GGA-PBEsol run on NiRu (space group P4/mmm) finished: D_calc = 11.14 g/cm³, average distance from each atom to its closest neighbor = 2.562 angstrom, a-axis lattice constant = 2.562 angstrom, c lattice constant = 3.629 angstrom, average Ru-site bond length (12 nearest neighbors) = 2.563 angstrom
GGA-PBEsol run on ZrNbPd₂Si₄ (space group Pm) finished: D_calc = 6.829 g/cm³, average distance from each atom to its closest neighbor = 2.501 angstrom, a-axis lattice constant = 4.825 angstrom, b-axis length = 3.697 angstrom, c lattice constant = 6.944 angstrom, conventional unit-cell parameter β = 91.07 degrees
PBE+U run on CdZnBr₄, atomically thin sheet, lattice fixed to that of CdZnCl₄ finished: ionization potential (IP) = 6.67 eV
GGA-PBEsol run on PbSeO₃, atomically thin sheet, strained -1.5% along both in-plane axes (remark: doubtful) finished: conduction-band effective mass = 1.12 m₀
r²SCAN run on Ga3SbN4 (space group Cm) finished: orientationally averaged effective hole mass (harmonic average) = 0.883 m₀
r2SCAN+rVV10 run on WTi₂Se₆ (space group C2/m) finished: calculated energy gap = 0.00 eV
GGA-PBE run on Li₄GeSiTe₆ (space group Cm) finished: atomic volume = 30.8 Å³/atom
PBE+D3(BJ) run on Zn₃InGaO₆ (space group R3m), uniaxial [0001] strain of +3% finished: calculated smallest direct gap = 0.820 eV
rSCAN run on BiSbSeTe₂, atomically thin sheet (remark: doubtful) finished: electron affinity (EA) = 4.26 eV
GGA-PBE run on BaSnN₂C₂S₂Cl₂ (space group Pm), under biaxial strain of +0.8% in the (001) plane (remark: doubtful) finished: orientationally averaged effective hole mass (harmonic average) = 0.999 m₀
GGA-PBE run on CsCl-type FeAl, under biaxial strain of -0.8% in the (001) plane finished: calculated energy gap = 0.00 eV; vs measured: unstrained FeAl (Pm-3m): band gap = 0 eV (metallic, no gap)
SevenNet-0+D3(BJ) (machine-learned potential) run on Co₃Zn₂O₈ (space group P6₃mc), under biaxial strain of +0.5% in the (0001) plane finished: E_strained − E_unstrained = 0.309 meV/atom, average in-plane stress (tensile positive) = 0.980 GPa